Calculated properties

C1 Si1 in P3m1, trigonal was studied in GFN1-xTB (tight binding), where its calculated minimum direct energy gap equals 2.930 eV. Experiment gives C1 Si1 (3C, F-43m) a smallest direct gap of 6.0 eV (298 K).
rhombohedral KNbO3 was studied in PW91, where its calculated minimum direct energy gap equals 3.296 eV.
Within PBE, Hf2 N4 Si1 in I-42d, tetragonal ((001)-plane biaxial strain: -1.2%) is found to have a calculated minimum direct energy gap of 1.697 eV.
InGa4AlAs6 in Cm was studied in mBJ, where its calculated minimum direct energy gap equals 1.385 eV.
O2 Sn1 in Fd-3m, cubic was studied in GLLB-SC, where its calculated minimum direct energy gap equals 4.579 eV. Experiment gives O2 Sn1 (P42/mnm) a band gap of 3.5 eV (approximate).
Within HSE06@PBE, trigonal Se in P3221 is found to have a calculated minimum direct energy gap of 1.056 eV. Measurements on it find a smallest direct gap of 1.95 eV (at an unstated temperature).
Within GLLB-SC, Mg2 O3 Zn1 in Immm, orthorhombic ((010) plane strained biaxially by +2%, remaining dimensions unchanged) is found to have a calculated minimum direct energy gap of 5.114 eV.
geikielite (MgTiO3) was studied in PBEsol, where its calculated minimum direct energy gap equals 3.645 eV. Measurements on MgTiO3 (R-3) find a band gap of 3.7 eV (geikielite).
Within PBEsol, Al3 As1 P2 in P3m1, trigonal is found to have a calculated minimum direct energy gap of 1.767 eV.
A sheet of BiSb5Te9 (-1% uniaxial strain in its plane, at right angles to a shortest lattice vector) was studied in HSE06@PBE, where its calculated minimum direct energy gap equals 1.266 eV.
Within HSE06@PBE, Br3 I1 Sr2 in P-6m2, hexagonal ((10-10)-plane biaxial strain: +1.5%) is found to have a calculated minimum direct energy gap of 4.034 eV.
A nanosheet of La2 O2 S1 Sb2 Se3 was studied in HSE06 (remark: doubtful: the gap is so narrow that the bands may be crossed or inverted), where its calculated minimum direct energy gap equals 0.059 eV.